First-principles data

| Compound | Space group | System | expt. | Theory | Work function [eV] |
|---|---|---|---|---|---|
| CoPd7 | I4/mmm, #139 | (001) slab, outermost layer 2 Pd, subsurface CoPd | - | r²SCAN | 4.91 |
| C15 YFe2 | - | (111) slab, outermost layer Y, subsurface 3 Fe | - | r²SCAN | 2.53 |
| SmMn2Si2 | I4/mmm, #139 | (101) slab, outermost layer a half layer of Sm, subsurface Mn | - | r²SCAN | 3.17 |
| CrFeCoGe | Imm2, #44 | (010) slab, outermost layer CrFeCoGe, subsurface CrFeCoGe | - | r²SCAN | 4.81 |
| WRu3 | P-6m2, #187 | (10-11) slab, outermost layer Ru, subsurface Ru and W | - | r²SCAN | 4.82 |
| Nb2RhAl3 | P63/mmc | (10-10) surface, ending in Nb2Al over 2 Al | - | r²SCAN | 3.93 |
| C15 HfCo2 | - | (110) slab, outermost layer HfCo, subsurface Co | - | r²SCAN | 3.73 |
| ZrMoP | P-62m | (11-20) surface, ending in Mo over 2 Zr | - | r²SCAN | 3.92 |
| Tm2Mo3Si4 | P21/c, #14 | (100) slab, outermost layer Si, subsurface Tm | - | r²SCAN | 4.29 |
| Zr6ON | R32, #155 | (10-10) slab, outermost layer Zr6ON, subsurface Zr6ON | - | r²SCAN | 3.08 |
| V3Mo3Sb2 | R32, #155 | (11-20) slab, outermost layer 2 V, subsurface VMo | - | r²SCAN | 3.72 |
| Zr3Pd4 | R-3, #148 | (11-20) slab, outermost layer Zr, subsurface Pd | - | r²SCAN | 3.61 |
| ZrCoSi | Pnma | (100) surface, ending in 2 Zr over Co | - | r²SCAN | 3.27 |
| Hf2TiPd4As4 | Pm | (10-1) surface, ending in As over Pd | - | r²SCAN | 4.82 |
| NiTe2 | Pa-3, #205 | (110) slab, outermost layer Te, subsurface NiTe | NiTe2 (P-3m1): work function = 4.5 eV (single crystal, (0001) face, 300 K, low-energy cutoff in two-photon photoemission) | r²SCAN | 4.72 |
| Sc2FeZnC | P4/mmm, #123 | (110) slab, outermost layer a half layer of Sc, subsurface FeZnC | - | r²SCAN | 2.83 |
| BaPd2P4 | I4/mmm, #139 | (211) slab, outermost layer PdP, subsurface P | - | r²SCAN | 3.90 |
| BiRu2O6 | P-31m, #162 | (0001) slab, outermost layer Bi, subsurface 3 O | - | r²SCAN | 2.69 |
| Ca2RhPtZn | Imm2, #44 | (011) slab, outermost layer a half layer of Zn, subsurface Pt | - | r²SCAN | 3.45 |
| Y5Sb4S | I4/m, #87 | (100) slab, outermost layer YSb, subsurface Sb | - | r2SCAN+rVV10 | 3.89 |
| La2Co3NiP4 | P-4m2, #115 | (001) slab, outermost layer a half layer of La, subsurface P | - | r²SCAN | 1.80 |
| Fe2CuGe2 | Pmma | (001) surface, ending in 2 Cu over Fe | - | r²SCAN | 4.47 |
| D024 TiNi3 | - | (10-10) slab, outermost layer TiNi, subsurface 4 Ni | - | r²SCAN | 4.47 |
| Eu2Ge | Pnma, #62 | (100) slab, outermost layer Eu, subsurface Eu and 2 Ge | - | r²SCAN | 2.05 |
| MgZrZn3 | Cmcm, #63 | (001) slab, outermost layer MgZrZn3, subsurface MgZrZn3 | - | r²SCAN | 4.41 |
| Y5Ge3O | P63/mcm, #193 | (11-22) slab, outermost layer Y2Ge, subsurface 2 Ge | - | r²SCAN | 3.15 |
| Tb3MnB7 | Cmcm, #63 | (001) slab, outermost layer B, subsurface B and TbMnB | - | r²SCAN | 4.10 |
| Pd3Ga7 | Im-3m, #229 | (100) slab, outermost layer PdGa2 (out of PdGa4), subsurface Pd4Ga4 | - | r²SCAN | 4.26 |
| Sb3O7F | Cmmm, #65 | (010) slab, outermost layer Sb, subsurface O | - | r²SCAN | 6.85 |
| Zr4GeN2 | Cmcm | (001) surface, ending in half a plane of ZrGe over Zr | - | r²SCAN | 3.92 |
| MgPtAu2O4 | P2/m, #10 | (001) slab, outermost layer 2 O, subsurface MgPt | - | r²SCAN | 7.75 |
| Ca3AlO | Pm-3m | (110) surface, ending in half a plane of Ca over CaAlO | - | r²SCAN | 2.45 |